[r2SCAN] C40 CrSi2 [P6222], -3.6% uniaxial strain along [0001]: mean atomic volume = 11.4 Å^3/atom; vs expt.: unstrained CrSi2 (P6422): volume = 12.02 Å³/atom (diffraction)
[mBEEF] NaGaIn2Cl6 [R-3]: mean atomic volume = 26.8 Å^3/atom
[PBEsol+D3(BJ)] CaAl2Te4 [I422]: mean atomic volume = 28.9 Å^3/atom
[BEEF-vdW] orthorhombic KTaO3 [Cmmm, No. 65]: mean atomic volume = 13.9 Å^3/atom; vs expt.: KTaO3 (Pm-3m): volume = 12.69 Å³/atom (298 K, diffraction)
[HISS] zeta′-Au5Sn, +1.5% strain applied along the [0001] axis: mean atomic volume = 18.4 Å^3/atom; vs expt.: unstrained Au5Sn (R32): volume = 17.88 Å³/atom (diffraction)
[GAM] orthorhombic V2CrMoPt8 [Fmmm, No. 69] (remark: not the ground state; doubtful): mean atomic volume = 15.0 Å^3/atom
[PBEsol] monoclinic K2Na2Cu4Te3Se [Cm, No. 8]: mean atomic volume = 24.6 Å^3/atom
[PET-MAD-S 1.6 (machine-learned potential)] monoclinic CsK2In2I5 [C2/m, No. 12]: mean atomic volume = 46.3 Å^3/atom
[GFN1-xTB (tight binding)] orthorhombic InAl2P3 [Imm2, No. 44], under biaxial strain of -1.2% in the (001) plane: mean atomic volume = 22.7 Å^3/atom
[PBEsol] rhombohedral LaPtNiGa [R3m, No. 160]: mean atomic volume = 19.2 Å^3/atom
[GFN1-xTB (tight binding)] rhombohedral InGa3Al4As8 [R3m, No. 160]: mean atomic volume = 22.9 Å^3/atom
[PBEsol] Sc3InAlN5 [R3m]: mean atomic volume = 10.9 Å^3/atom
[PBEsol] tetragonal Ba2SrWO6 [I4/m, No. 87]: mean atomic volume = 15.5 Å^3/atom
[PBE0] trigonal Ge3SeTe2 [P3m1, No. 156]: mean atomic volume = 26.1 Å^3/atom
[MACE-MPA-0 (machine-learned potential)] tetragonal Lu3Ni2Au [P4/mmm, No. 123]: mean atomic volume = 19.5 Å^3/atom
[LDA] orthorhombic LaCuPdAu [Pmmm, No. 47]: mean atomic volume = 18.7 Å^3/atom
[MACE-MPA-0 (machine-learned potential)] rhombohedral NaTaN2 [R-3m, No. 166], pressure: 7.5 GPa: mean atomic volume = 11.7 Å^3/atom
[PBEsol] trigonal TiNbNi2Zn2 [P-3m1, No. 164], pressure: 5 GPa: mean atomic volume = 12.8 Å^3/atom
[Tersoff (force field)] wurtzite ZnO [P63mc, No. 186], under biaxial strain of +0.8% in the (11-20) plane: mean atomic volume = 11.9 Å^3/atom; vs expt.: unstrained ZnO (P63mc): volume = 11.90 Å³/atom (293 K, diffraction)
[r2SCAN] LaHfGe [Fmmm]: mean atomic volume = 25.2 Å^3/atom
[BEEF-vdW] Y3Ru2In [P4/mmm], +2% biaxial strain in the (110) plane: mean atomic volume = 22.8 Å^3/atom
[PBEsol] tetragonal Cs2GeCl5I [I4mm, No. 107], under biaxial strain of +0.75% in the (110) plane: mean atomic volume = 32.2 Å^3/atom
[r2SCAN-L] tetragonal SrZnW2O8 [I-4, No. 82]: mean atomic volume = 12.8 Å^3/atom
[AM05] monoclinic LiAgIn2Se2S2 [C2, No. 5]: mean atomic volume = 25.4 Å^3/atom